Formula & Symmetry & System & lab value & Theory & Result \\
\hline
InPd2BiSb2 & R3m & - & - & DFT (PBE) & calculated density 8.813 g/cc; average nearest-neighbor distance ⟨d_NN⟩ 2.824 angstrom; lattice constant a 4.669 angstrom; length of lattice vector c 23.36 angstrom; average distance from the Pd site to its first coordination shell 2.864 angstrom \\
RuCoIrSi6 & P3m1 & - & - & DFT (PBEsol) & calculated density 6.790 g/cc; average nearest-neighbor distance ⟨d_NN⟩ 2.350 angstrom; lattice constant a 3.804 angstrom; length of lattice vector c 10.16 angstrom; average distance from the Ir site to its 8 nearest neighbors 2.460 angstrom \\
Bi₂MnAlO₆ & Amm2 & - & - & DFT (PBEsol) & calculated density 8.449 g/cc; average nearest-neighbor distance ⟨d_NN⟩ 1.945 angstrom; lattice constant a 7.559 angstrom; b lattice parameter 5.467 angstrom; length of lattice vector c 5.668 angstrom; average distance from the Mn site to its 4 nearest neighbors 1.941 angstrom \\
Pb₃C₂Ge & P3m1 & - & - & rev-vdW-DF2 & calculated density 8.604 g/cc; average nearest-neighbor distance ⟨d_NN⟩ 2.387 angstrom; lattice constant a 3.940 angstrom; length of lattice vector c 20.62 angstrom; average distance from the Pb site to its first coordination shell 2.365 angstrom \\
CdI2-type iron(II) iodide & - & - & density = 5.3 g/cm³ (hexagonal, 298 K), a = 4.04, c = 6.75 Å (CdI2 type) & rev-vdW-DF2 & calculated density 5.639 g/cc; average nearest-neighbor distance ⟨d_NN⟩ 2.803 angstrom; lattice constant a 3.961 angstrom; length of lattice vector c 6.710 angstrom; average distance from the I site to its 3 nearest neighbors 2.803 angstrom \\
Ga3Te2S & P3m1 & P3m1 order with 33% unlike pairs & - & DFT (r2SCAN) & calculated density 6.052 g/cc; average nearest-neighbor distance ⟨d_NN⟩ 2.788 angstrom \\
GeSi7C8 & R3m & - & - & DFT (PBE) & calculated density 3.542 g/cc; average nearest-neighbor distance ⟨d_NN⟩ 1.901 angstrom; lattice constant a 3.115 angstrom; length of lattice vector c 61.16 angstrom; average distance from the Ge site to its 4 nearest neighbors 1.952 angstrom \\
HfTi₂C₃ & C2/m & - & - & DFT (PBE) & calculated density 7.770 g/cc; average nearest-neighbor distance ⟨d_NN⟩ 2.200 angstrom; lattice constant a 5.459 angstrom; b lattice parameter 9.456 angstrom; length of lattice vector c 5.450 angstrom; conventional unit cell angle β 109.5 ° \\
LaHf₂TaO₈ & I4̄ & - & - & DFT (r2SCAN) & calculated density 9.076 g/cc; average nearest-neighbor distance ⟨d_NN⟩ 2.006 angstrom; lattice constant a 5.254 angstrom; length of lattice vector c 10.67 angstrom; average distance from the La site to its 8 nearest neighbors 2.436 angstrom \\
ordered Cd₀.₅Hg₀.₅S & R3m & - & - & DFT (PBEsol) & calculated density 6.227 g/cc; average nearest-neighbor distance ⟨d_NN⟩ 2.535 angstrom; lattice constant a 4.146 angstrom; length of lattice vector c 40.54 angstrom; average distance from the S site to its 4 nearest neighbors 2.537 angstrom \\
4H-Ge & P63/mmc & - & a = 3.99, c = 13.107 Å (4-layer polytype, powder X-ray diffraction refinement); Ge (diamond, Fd-3m): density = 5.35 g/cm³ (293 K) & DFT (PBE) & calculated density 5.033 g/cc; average nearest-neighbor distance ⟨d_NN⟩ 2.492 angstrom; lattice constant a 4.072 angstrom; length of lattice vector c 13.35 angstrom; shortest interatomic distance involving Ge 2.489 angstrom \\
ordered Na₂Mg₀.₅Cd₀.₅ & I422 & - & - & DFT (PBEsol) & calculated density 2.058 g/cc; average nearest-neighbor distance ⟨d_NN⟩ 3.182 angstrom; lattice constant a 8.007 angstrom; length of lattice vector c 5.756 angstrom; average distance from the Cd site to its 2 nearest neighbors 2.878 angstrom \\
HfGe2SiO8 & Cmm2 & - & - & DFT (PBEsol) & calculated density 6.779 g/cc; average nearest-neighbor distance ⟨d_NN⟩ 1.853 angstrom; lattice constant a 6.261 angstrom; b lattice parameter 6.399 angstrom; length of lattice vector c 5.867 angstrom; average distance from the Hf site to its 6 nearest neighbors 2.040 angstrom \\
HoFe₂Sn₂ & I4/mmm & - & - & DFT (PBEsol) & calculated density 8.677 g/cc; average nearest-neighbor distance ⟨d_NN⟩ 2.691 angstrom; lattice constant a 4.094 angstrom; length of lattice vector c 11.74 angstrom; average distance from the Fe site to its 4 nearest neighbors 2.560 angstrom \\
Ni₄N (tetranickel nitride) & P4̄3m & (001) in-plane biaxial strain of +1% & - & DFT (PBEsol) & calculated density 8.004 g/cc; average nearest-neighbor distance ⟨d_NN⟩ 1.735 angstrom; shortest N–X distance (X in the first shell) 1.735 angstrom; longest N bond length in the first coordination shell 1.735 angstrom; lattice strain perpendicular to the (001) planes -1.913 % \\
Ga₂AsN₃ & R3 & - & - & DFT (r2SCAN) & calculated density 5.649 g/cc; average nearest-neighbor distance ⟨d_NN⟩ 1.949 angstrom; lattice constant a 5.896 angstrom; length of lattice vector c 15.02 angstrom; average distance from the As site to its 4 nearest neighbors 2.070 angstrom \\
NbVN₂ & Ama2 & - & - & DFT (PBEsol) & calculated density 7.557 g/cc; average nearest-neighbor distance ⟨d_NN⟩ 2.101 angstrom; lattice constant a 5.322 angstrom; b lattice parameter 9.933 angstrom; length of lattice vector c 5.716 angstrom \\
Cu₂NCl & P3m1 & - & - & DFT (PBEsol) & calculated density 5.203 g/cc; average nearest-neighbor distance ⟨d_NN⟩ 1.985 angstrom; lattice constant a 3.243 angstrom; length of lattice vector c 6.188 angstrom; average distance from the Cu site to its first coordination shell 1.888 angstrom \\
HfW4C5 & P-6m2 & - & - & DFT (PBEsol) & calculated density 15.11 g/cc; average nearest-neighbor distance ⟨d_NN⟩ 2.191 angstrom; lattice constant a 2.942 angstrom; length of lattice vector c 14.28 angstrom; average distance from the Hf site to its 6 nearest neighbors 2.319 angstrom \\
TiZr₂N₃ & P3̄m1 & - & - & DFT (PBE) & calculated density 6.671 g/cc; average nearest-neighbor distance ⟨d_NN⟩ 2.228 angstrom; lattice constant a 3.179 angstrom; length of lattice vector c 7.748 angstrom; average distance from the Ti site to its 6 nearest neighbors 2.182 angstrom \\
ordered MoS₁.₅Se₀.₅ & P3m1 & - & - & rev-vdW-DF2 & calculated density 5.502 g/cc; average nearest-neighbor distance ⟨d_NN⟩ 2.432 angstrom; lattice constant a 3.200 angstrom; length of lattice vector c 12.49 angstrom; average distance from the Mo site to its 6 nearest neighbors 2.443 angstrom \\
SiC (silicon carbide) & P6̄m2 & - & SiC (moissanite, P63mc): density = 3.22 g/cm³ (single crystal) & DFT (PBE) & calculated density 3.629 g/cc; average nearest-neighbor distance ⟨d_NN⟩ 2.097 angstrom; lattice constant a 2.873 angstrom; length of lattice vector c 2.567 angstrom; shortest interatomic distance involving Si 2.097 angstrom \\
rutile tin dioxide & P4₂/mnm & - & density = 6.99 g/cm³ (cassiterite, pure material), a = 4.737, c = 3.186 Å (rutile, low temperature) & DFT (PBE) & calculated density 6.632 g/cc; average nearest-neighbor distance ⟨d_NN⟩ 2.089 angstrom; lattice constant a 4.828 angstrom; length of lattice vector c 3.238 angstrom; average distance from the Sn site to its 6 nearest neighbors 2.091 angstrom \\
A15 Mo₃Ga & Pm3̄n & - & a = 4.943 Å (β-W type) & DFT (PBE) & calculated density 9.689 g/cc; average nearest-neighbor distance ⟨d_NN⟩ 2.557 angstrom; lattice constant a 4.967 angstrom; average distance from the Mo site to its 14 nearest neighbors 2.886 angstrom \\
TiP (titanium phosphide) & Fm3̄m & relaxed from the rocksalt structure & TiP (P63/mmc): density = 4.08 g/cm³ (crystal or theoretical maximum density) & DFT (PBEsol) & calculated density 4.356 g/cc; average nearest-neighbor distance ⟨d_NN⟩ 2.468 angstrom; lattice constant a 4.935 angstrom; shortest interatomic distance involving Ti 2.468 angstrom \\
ordered Mg₀.₇₅Cd₀.₂₅S & P4̄3m & - & - & DFT (PBE) & calculated density 2.740 g/cc; average nearest-neighbor distance ⟨d_NN⟩ 2.478 angstrom; lattice constant a 5.749 angstrom; average distance from the S site to its 4 nearest neighbors 2.490 angstrom \\
Sn₃S₂Se & P3̄m1 & - & - & DFT (PBEsol) & calculated density 5.630 g/cc; average nearest-neighbor distance ⟨d_NN⟩ 2.893 angstrom; lattice constant a 4.111 angstrom; length of lattice vector c 10.06 angstrom; average distance from the Sn site to its 6 nearest neighbors 2.906 angstrom \\
MoC & P63mc & - & MoC (hexagonal): density = 9150 kg/m³, or 9.15 g/cm³ & DFT-LDA & calculated density 7.799 g/cc; average nearest-neighbor distance ⟨d_NN⟩ 2.029 angstrom; lattice constant a 3.509 angstrom; length of lattice vector c 8.623 angstrom; shortest interatomic distance involving Mo 2.026 angstrom \\
PbGeCS & P3m1 & - & - & rev-vdW-DF2 & calculated density 7.078 g/cc; average nearest-neighbor distance ⟨d_NN⟩ 2.164 angstrom; lattice constant a 3.242 angstrom; length of lattice vector c 8.346 angstrom; average distance from the S site to its first coordination shell 2.304 angstrom \\
Mn₆MgInC₂ & Fm3̄m & AFM, alternating (111) planes & - & DFT (PBEsol) & calculated density 7.132 g/cc; average nearest-neighbor distance ⟨d_NN⟩ 2.081 angstrom \\
spinel cobalt orthosilicate & - & - & density = 5.17 g/cm³ (spinel), a = 8.14 Å (spinel, high-pressure phase) & DFT (PBEsol) & calculated density 5.333 g/cc; average nearest-neighbor distance ⟨d_NN⟩ 1.772 angstrom; lattice constant a 8.057 angstrom; average distance from the Co site to its 6 nearest neighbors 2.068 angstrom \\
FeO (iron(II) oxide) & C2/m & - & FeO (rock-salt, Fm-3m): density = 5.87 g/cm³ (298 K, wuestite Fe_xO, nominally FeO, X-ray density) & DFT (PBE) & calculated density 5.890 g/cc; average nearest-neighbor distance ⟨d_NN⟩ 1.989 angstrom; lattice constant a 9.198 angstrom; b lattice parameter 3.982 angstrom; length of lattice vector c 5.820 angstrom; conventional unit cell angle β 108.2 ° \\